Computed values

- CoS<sub>2</sub>O<sub>7</sub> (space group P-1): HSE06 hybrid DFT max. atomic spin moment m<sub>s</sub> 2.767 Bohr magnetons
- MnPd (space group P4/mmm), at 6 GPa: PBEsol+SOC (remark: not the ground state) max. atomic spin moment m<sub>s</sub> 3.776 Bohr magnetons, maximum magnitude of the site-projected orbital moment 0.028 Bohr magnetons [measured: MnPd (CuAuI type, P4/mmm) at ambient pressure: ordered moment = 4.4 μB (for Mn, 298 K, neutron diffraction)]
- C<sub>5</sub>H<sub>13</sub>Cl<sub>3</sub>N<sub>2</sub>Mn (space group P2<sub>1</sub>): HLE17 max. atomic spin moment m<sub>s</sub> 4.558 Bohr magnetons
- K2H4CoS2O10 (space group P-1): DFT (PBEsol) max. atomic spin moment m<sub>s</sub> 2.608 Bohr magnetons, median optical transition energy 10.74 eV
- VPt<sub>2</sub>S<sub>6</sub> (space group P-3m1), at 8 GPa: HSE12s max. atomic spin moment m<sub>s</sub> 1.335 Bohr magnetons
- C14H22CuN4 (space group P-1), at 0.5 GPa: DFT-LDA max. atomic spin moment m<sub>s</sub> 0.482 Bohr magnetons
- HfVS<sub>4</sub> (space group C2/m), on the lattice of HfSnS4: HSE06+D3(BJ) max. atomic spin moment m<sub>s</sub> 1.146 Bohr magnetons
- Cu2MnGeSe4 (space group Pmn21): GAM max. atomic spin moment m<sub>s</sub> 4.362 Bohr magnetons
- CsRbIrCl<sub>4</sub>Br<sub>2</sub> (space group I-4m2): PBEsol+SOC max. atomic spin moment m<sub>s</sub> 0.175 Bohr magnetons, maximum magnitude of the site-projected orbital moment 0.264 Bohr magnetons
- orthorhombic bismuth iron oxide, at 6 GPa: r2SCAN meta-GGA (remark: not the ground state) max. atomic spin moment m<sub>s</sub> 4.137 Bohr magnetons [measured: BiFeO3 (rhombohedrally distorted perovskite, R3c) at ambient pressure: ordered moment = 4.11 μB (single crystal, for Fe)]
- MnBAsO (space group Pmc2<sub>1</sub>), at 6 GPa: PBEsol+U max. atomic spin moment m<sub>s</sub> 4.042 Bohr magnetons
- U3O8 (space group Cmmm), started as C222: DFT (PBEsol) max. atomic spin moment m<sub>s</sub> 0.598 Bohr magnetons, energy relative to the Cmmm phase 0.00 meV per atom
- VAu<sub>3</sub> (space group P6<sub>3</sub>/mmc): rSCAN max. atomic spin moment m<sub>s</sub> 2.582 Bohr magnetons
- copper(II) hexafluorozirconate (space group P2<sub>1</sub>/c): r2SCAN meta-GGA max. atomic spin moment m<sub>s</sub> 0.789 Bohr magnetons
- MgVF<sub>6</sub> (space group C2/m), C2/m order with 56% unlike pairs: HISS max. atomic spin moment m<sub>s</sub> 0.825 Bohr magnetons
- C<sub>12</sub>H<sub>12</sub>Cl<sub>4</sub>CuN<sub>2</sub> (space group P-1): rVV10 max. atomic spin moment m<sub>s</sub> 0.492 Bohr magnetons